We ran GGA-PBEsol on Ca₃PbSe₄ (Pmmm, orthorhombic) (remark: without LO-TO splitting) and found that its highest zone-center phonon is 214 cm-1.

When MgAl₂ZrO₆ (P4/mmm, tetragonal) is calculated with SCAN, the elastic constant C33 is 396.9 GPa, the elastic constant C44 is 94.00 GPa, the Poisson's ratio (Hill average) is 0.264, the longitudinal speed of sound in a polycrystal is 9.098 km/s, the transverse speed of sound in a polycrystal is 5.151 km/s and the elastic Debye temperature is 806.9 K.

We ran r²SCAN+D3(BJ)-ATM on ScGaO₃ (R3c, rhombohedral) and found that its volume is 10.5 Å³/atom.

When YbNbO₄ (ytterbium niobate) (Cmmm, orthorhombic) is calculated with GGA-PBE, the electron effective mass is 0.91 m_e.

We ran PBE+U on Pb3CoNb2O9 (Cm) and found that its largest spin moment on one atom is 2.730 μB.

When TaNbS₄ (P6̄m2, hexagonal) (biaxially strained by +0.8% in the (0001) plane) is calculated with DFT-LDA, the density of states within about 0.2 eV of the Fermi level is 0.878 states/eV per atom.

When WMoO₄ (Cm, monoclinic) (under 4.5 GPa pressure) is calculated with PBE+D3(BJ) (remark: without LO-TO splitting), the highest zone-center phonon is 727 cm-1.

We ran GGA-PBE on Ba2LaIrO6 (R-3) (-2.4% biaxial strain in the (0001) plane) and found that its density of states within about 0.2 eV of the Fermi level is 0.351 states/eV per atom, its spin polarisation near the Fermi level is -94.82 %, its largest spin moment on one atom is 0.861 μB, its energy relative to the unstrained cell is 7.804 meV/atom and its mean in-plane stress, positive in tension is -2.848 GPa.

When In₄PAs₂Sb (Pmm2, orthorhombic) is calculated with PET-OMAD-S (machine-learned potential) (remark: without LO-TO splitting), the highest zone-center phonon is 301 cm-1.

When Li2BiNbO6 (R3) is calculated with DFT-LDA, the formation energy is -2.17 eV/atom.

We ran GGA-PBEsol on PtTe (Fm-3m) (remark: doubtful: it includes the strain energy of another functional's geometry) and found that its formation energy is -0.09 eV/atom.

When Sr₂WMoO₆ (Fm3̄m, cubic) is calculated with r2SCAN meta-GGA, the magnetic moment is 0.20 μB/atom.

We ran rigid-ion Morse (force field) on bronze-phase titanium dioxide (biaxially strained by +3% in the (001) plane) (remark: doubtful: it relaxed to a cell whose proportions differ from the given one's by over 8%) and found that its volume is 12.5 Å³/atom. As measured, unstrained TiO2 (P42/mnm) has a volume of 10.39 Å³/atom (diffraction).

When NaNO₂ (sodium nitrite) (Imm2, orthorhombic) (-3.6% (100) biaxial strain, out-of-plane dimension fixed) is calculated with PBE0@PBE, the theoretical smallest direct gap is 5.434 eV. Experiment gives unstrained NaNO2 (Imm2) an optical gap of 3.14 eV (293 K).

We ran GGA-PBE on rhombohedral LaGaO3 (R-3c) and found that its density is 7.006 g/cm³, its mean distance to the nearest neighbour is 2.086 Å, its lattice constant a is 5.595 Å, its lattice constant c is 13.46 Å and its mean distance from the La site to its 6 nearest neighbours is 2.602 Å. As measured, LaGaO3 (R-3c) has a = 5.579, c = 13.54 Å (high-temperature, LaAlO3 type, high-temperature phase, hexagonal axes). As measured, LaGaO3 (perovskite, Pnma) has a density of 7.208 g/cm³ (from unit-cell volume).

When NiZnSb (F4̄3m, cubic) is calculated with GGA-PBEsol, the volume is 16.7 Å³/atom.

We ran GGA-PBE on a sheet of HfPtS2Te2 (+1.5% uniaxial strain along a shortest lattice vector) and found that its lattice constant a is 3.780 Å, its lattice constant b is 6.253 Å, its mean distance to the nearest neighbour is 2.573 Å, its height between the outermost atoms is 3.760 Å, its shortest distance from Hf to its first shell of neighbours is 2.540 Å and its longest distance from Hf to its first shell of neighbours is 2.540 Å.

We ran GW (G₀W₀@PBE) on CsKMgSe₂ (P4̄m2, tetragonal) (under 1.5 GPa pressure) and found that its theoretical band gap is 2.98 eV.

We ran PET-OMat-S (machine-learned potential) on Li₂InSb (P4/mmm, tetragonal) and found that its lowest optical phonon at the zone centre (negative if imaginary) is 62.55 cm⁻¹.

When YInN₂ (I4₁/amd, tetragonal) is calculated with GGA-PBE, the lowest optical phonon at the zone centre (negative if imaginary) is 112.3 cm⁻¹.

We ran DFT-LDA on PdFe (Pm3̄m, cubic) (remark: not the ground state) and found that its formation energy is 0.16 eV/atom.

We ran GGA-PBE on La₂RuAlO₆ (P4/mmm, tetragonal) and found that its formation energy is -2.59 eV/atom.

We ran PET-MAD-S 1.6 (machine-learned potential) on Na3ScF2I4 (I4/mmm) and found that its volume is 43.5 Å³/atom.

When InGaAlN₃ (P3m1, trigonal) (+3.6% uniaxial deformation along [0001], cell otherwise fixed) is calculated with GGA-PBEsol, the energy relative to the unstrained cell is 16.05 meV/atom and the uniaxial stress, positive in tension is 11.55 GPa.